When Bi₂Ga₆KRh₈ in P4/mmm is calculated with DFT-r2SCAN, the cell volume per atom is 17.5 Å³/atom.

When As₃Ga₂InTeZn in Cmc2₁ is calculated with r2SCAN+rVV10, the magnetic moment per atom is 0.00 μ_B/atom.

We ran DFT-r2SCAN on the (011) surface of CoAs in Pnma and found that its work function Φ is 4.97 eV.

When Ho2Mn2O7 in Fd-3m is calculated with r2SCAN+U, the bulk modulus K is 213 GPa.

We ran DFT-r2SCAN on W18C19 in P-6 and found that its calculated density is 14.83 g/cc, its energy relative to competing phases is 153 meV per atom, its cohesive energy is 7.81 eV per atom and its DOS(E_F) is 0.16 per eV per atom.

When Hf₃N₂Sn (101̄2) in P6₃/mmc is calculated with DFT-r2SCAN, the surface formation energy is 1.58 J m⁻².

We ran r2SCAN+rVV10 on As₂CaSn (101̄4) in R3̄m and found that its work function Φ is 4.39 eV.

We ran DFT-r2SCAN on the (001) surface of KNaNb2O6 in P4mm (remark: may be polar) and found that its surface formation energy is 0.82 J m⁻².

We ran r2SCAN+U on B₁₆Bi₈CeFe₇O₄₈ in P1̄ and found that its cell volume per atom is 11.1 Å³/atom.

We ran r2SCAN+rVV10 on BiI₃₀IrSb₄Sc₄ in P1 and found that its cell volume per atom is 39.9 Å³/atom.

When OTi₂W in P4/nmm is calculated with DFT-r2SCAN, the elastic shear modulus is 106 GPa and the elastic modulus (E) is 271 GPa.

When AlCNSi in Pmm2 is calculated with DFT-r2SCAN, the calculated density is 3.24 g/cc, the energy relative to competing phases is 29 meV per atom and the cohesive energy is 6.10 eV per atom.

When Ge₃Nb₅Ni in P6₃/mcm is calculated with DFT-r2SCAN (remark: the magnetic order is undecided), the magnetic moment per atom is 0.06 μ_B/atom.

When GdFeO3-type O₃RuSr is calculated with DFT-r2SCAN, the bulk modulus K is 123 GPa. Experimentally, it has a bulk modulus of 192 GPa (orthorhombic perovskite, powder, 300 K, high-pressure XRD equation of state).

We ran r2SCAN+U on Ce₇Ni₂O₁₆ in I4/mmm and found that its calculated VBM–CBM gap is 1.18 eV.

We ran r2SCAN+rVV10 on C₃In₂N₆ in P6₃/mcm and found that its magnetic moment per atom is 0.00 μ_B/atom.

When NbNi₂Sn (1 1 0) in Fm3̄m (slab: large) is calculated with DFT-r2SCAN, the r²SCAN ΔE_ads(H) is -0.93 eV, the r²SCAN ΔE_ads(N) is -1.85 eV and the r2SCAN-calculated ΔΔE_ads(H − N) is 0.91 eV.

We ran DFT-r2SCAN on HfO₇V₂ in C2 and found that its calculated direct band gap is 3.28 eV.

When C₄HfNb₂Ti in I4̄m2 is calculated with DFT-r2SCAN, the elastic shear modulus is 212 GPa and the elastic modulus (E) is 508 GPa.

We ran r2SCAN with spin-orbit coupling on Cd₂Li₆Se₁₂Si₃Zn in Pmn2₁ and found that its VBM spin splitting (r2SCAN) is 0.000 meV, its linear spin-splitting coefficient at the valence band maximum (r2SCAN) is 0.13 eV Å, its Rashba contribution to the spin texture at the valence band edge (r2SCAN) is 13 %, its fraction of the valence-band-edge spin texture along a single axis (r2SCAN) is 83 % and its overall uniaxial spin fraction at the valence band maximum in r²SCAN is 78 %.

When Cu₄MgSc₅ (1 0 0) in P4/m is calculated with DFT-r2SCAN, the surface formation energy is 1.48 J m⁻².

When Mo₃Si₅Zn in C2 is calculated with DFT-r2SCAN, the bulk modulus K is 208 GPa.

When La₂O₃ in R3̄m is calculated with DFT-HSE06, the calculated direct band gap is 5.22 eV. Measurements on La2O3 (C-form, Ia-3) find an optical gap of 5.6 eV (film, onset of strong absorption, UV absorption edge).

We ran DFT-r2SCAN on Ga₄Ni₃ in R3̄m and found that its bulk modulus K is 149 GPa.

When La₂O₂S₃Sn in Pnma is calculated with r2SCAN+rVV10, the formation energy from the elements is -2.41 eV per atom.

We ran DFT-r2SCAN on B₆N₃Sc₄Ta₂ in P3̄m1 and found that its bulk modulus K is 242 GPa.

When BiCuTe in P3m1 is calculated with r2SCAN+D4, the cell volume per atom is 24.3 Å³/atom.

We ran r2SCAN+rVV10 on Al₄Cd₂Cr₃Te₁₂ (0 0 1) in C2/m and found that its surface formation energy is 0.12 J m⁻².

We ran r2SCAN+D4 on LaGaC6 in C2/m (no spin) and found that its cell volume per atom is 12.5 Å³/atom.

When Hf₂₃O₆₄PaScSi₇ in P1 (without spin polarization) is calculated with DFT-r2SCAN, the formation energy from the elements is -3.60 eV per atom.

When N₃TaZn₂ in Cmc2₁ is calculated with DFT-HSE06, the cell volume per atom is 12.7 Å³/atom.

We ran the study of doping limits (r2SCAN, against HSE06's band edges) on Ag₃S₆Sc₂Y in P31m and found that its n-type doping limit below the conduction band minimum is 1.19 eV.